L12 Pt3Sn in Pm-3m, no. 221, at 6 gigapascals; MS2; DOS within ~0.2 eV of E_F 0.295 states/eV per atom; average v_F 3.373 10⁵ m/s
zinc metasilicate (ZnSiO3) in Cm, no. 8, uniaxial [001] strain of -1%; MACE-MPA-0 (machine-learned potential); mean atomic volume 10.5 A^3/atom [measured: unstrained ZnSiO3 (C2/c): volume = 11.05 Å³/atom (diffraction)]
CuS in P42/mmc, -1% uniaxial strain along [110]; PBE; mean atomic volume 18.4 A^3/atom [measured: unstrained CuS (P63/mmc): volume = 17.01 Å³/atom (diffraction)]
ErNbMo4 in F-43m, no. 216; PET-OMat-S (machine-learned potential) (remark: without LO-TO splitting); ω_max(Γ) 321 1/cm
w-boron nitride in P6_3mc, no. 186; PBE; bulk modulus K 373 GPa [measured: bulk modulus = 375 GPa (wurtzite)]
TiCoCu2 in P4mm, no. 99, at 4.5 gigapascals; PBEsol; volume strain ε_V -2.416 %
rhombohedral indium(III) oxide; WC; calculated band-gap energy 0.84 eV [measured: band gap = 3.0 eV (corundum type, approximate)]
PbCd2S3 in Cmmm, no. 65; PBE; calculated band-gap energy 0.00 eV
Na2PdC2 in P-3m1, no. 164, +1% biaxial strain parallel to (0001); PBEsol; m_e* 0.21 mₑ
zirconium(IV) sulfide (ZrS2) in P-3m1, no. 164; r²SCAN+rVV10; elastic stiffness coefficient c33 36.98 GPa; elastic stiffness coefficient c44 10.07 GPa; Poisson's ratio from the Hill-averaged bulk and shear moduli 0.221
W2MoGeSi5 in I4mm; PBEsol; formation energy per atom -0.43 eV/atom
scrutinyite-type stannic oxide, at 6 gigapascals; r2SCAN; calculated direct band gap 2.391 eV [measured: SnO2 (Pbcn): band gap = 3.74 eV (film, optical transmission)]